{"compound": "cubic KO₃Ta", "method": "optB88-vdW", "calculated band gap [eV]": 2.09, "measured": "band gap = 3.6 eV (n-type)"}
{"compound": "Gd3Pd5RhIn3", "space_group": "Imm2", "method": "HSE", "calculated band gap [eV]": 0.00}
{"compound": "CrTa₃", "space_group": "P4/mmm", "method": "PET-OMat-S (machine-learned potential)", "volume per atom [Å3/atom]": 16.6}
{"compound": "CsGeI₆Sb", "space_group": "P312", "method": "r²SCAN", "crystallographic density D_x [g/cm^3]": 3.962, "mean nearest-neighbour distance [Å]": 3.112, "length of lattice vector a [Å]": 7.717, "unit cell dimension c [Å]": 8.846, "⟨d⟩ from the Cs site to its 6 NNs [Å]": 3.868}
{"compound": "wolframite-type MgMoO₄", "method": "HSE06+BSE", "lowest direct exciton binding energy [eV]": 0.932, "lowest bright exciton energy [eV]": 3.111, "RI at 589 nm (incl. excitons)": 2.302, "measured": "MgMoO4 (C2/m): refractive index = 1.83 (powder, at 589 nm, middle principal value, grain immersion in white light)"}
{"compound": "ClNa", "method": "QSGW", "calculated direct gap E_g,dir [eV]": 9.382, "measured": "band gap = 9.0 eV (approximate, optical absorption)"}
{"compound": "AsBeNa", "space_group": "P6₃/mmc", "method": "GGA-PBEsol", "volume per atom [Å3/atom]": 18.6, "measured": "volume = 18.85 Å³/atom (diffraction)"}
{"compound": "AlGaNi", "space_group": "Amm2", "method": "HSE", "formation energy from the elements [eV/atom]": -0.41}
{"compound": "Al₅W", "space_group": "P6₃22", "method": "PET-MAD-S 1.6 (machine-learned potential)", "volume per atom [Å3/atom]": 15.1}
{"compound": "Al₃As₂Ga₂InP₄", "space_group": "C2", "method": "GGA-PBEsol", "static ε_r": 12.4}
{"compound": "AuCa₃Ru₂", "space_group": "P4/mmm", "method": "HSE", "calculated band gap [eV]": 0.00}
{"compound": "Ca₅O₆V", "space_group": "C2/m", "system": "-2% uniaxial deformation along [010]", "method": "MACE-MPA-0 (machine-learned potential)", "remark": "not the ground state", "min. optical phonon freq. at Γ (imag. as negative) [cm-1]": 176.2}
{"compound": "LiBeP", "space_group": "R-3m", "method": "r²SCAN", "volume per atom [Å3/atom]": 13.3, "measured": "LiBeP (P4/nmm): volume = 13.15 Å³/atom (diffraction)"}
{"compound": "Cd₄CsP₃", "space_group": "P4/mmm", "method": "r²SCAN", "min. optical phonon freq. at Γ (imag. as negative) [cm-1]": 40.58, "mean phonon thermal conductivity κ_ph at a temperature of 300 K [W/mK]": 1.213, "in-plane (⊥ c) lattice thermal conductivity at room temperature [W/mK]": 1.572, "phonon thermal conductivity along the c-axis at room temperature [W/mK]": 0.496, "average lattice thermal conductivity of the isotopically pure crystal at room temperature [W/mK]": 1.218}
{"compound": "SrHfAs2O8", "space_group": "P-3m1", "method": "r²SCAN", "min. optical phonon freq. at Γ (imag. as negative) [cm-1]": -60.05, "one-third of the trace of the high-frequency dielectric tensor": 3.105, "polarization-averaged long-wavelength refractive index": 1.762, "signed birefringence (n_ε − n_ω)": -0.007}
{"compound": "HfSiTi", "space_group": "P6̄2m", "method": "BLYP", "formation energy from the elements [eV/atom]": -0.60}
{"compound": "L12 Rh₃Ta", "space_group": "Pm3̄m", "system": "+4.5% shear deformation between [110] and [001]", "method": "GGA-PBEsol", "min. optical phonon freq. at Γ (imag. as negative) [cm-1]": 111.8}
{"compound": "ordered AgAlS₀.₅Te₀.₅Se", "space_group": "C2", "system": "+1% (001) biaxial strain, out-of-plane dimension fixed", "method": "r2SCAN+D4", "calculated direct gap E_g,dir [eV]": 1.747}
{"compound": "Cu₃Mg₂S₄Te", "space_group": "R3m", "system": "+1.5% uniaxial deformation along [0001]", "method": "r²SCAN", "electronic density of states near the Fermi level (within about 0.2 eV) [states/eV per atom]": 0.628, "E_strained − E_unstrained [meV per atom]": 1.232, "uniaxial stress σ (positive in tension) [GPa]": 1.352}
{"compound": "Al₂SSe₂", "space_group": "Imm2", "method": "r2SCAN+D4", "m_h* (harmonic average over directions) [m_0]": 1.220}
{"compound": "CuN₂P", "space_group": "I4̄2d", "method": "HSE", "calculated direct gap E_g,dir [eV]": 3.567}
{"compound": "GaB3As4", "space_group": "P-3m1", "method": "SevenNet-l3i5 (machine-learned potential)", "remark": "without LO-TO splitting", "highest Γ-point phonon frequency [cm-1]": 672}
{"compound": "BMg₃N₃", "space_group": "P4/mmm", "method": "MS1", "m_e* [m_0]": 0.29}
{"compound": "As₂SSe₃Sr", "space_group": "P1", "method": "GGA-PBEsol", "m_h* (harmonic average over directions) [m_0]": 0.867, "modulus of rigidity (Hill average) [GPa]": 7.46, "E_Hill [GPa]": 20.04, "highest Gamma-point phonon wavenumber of the calculated cell [cm-1]": 363.2, "E_mix (ref. SrAs₂S₄ and SrAs₂Se₄, both P1) [meV per atom]": -11.03, "ν_VRH": 0.344}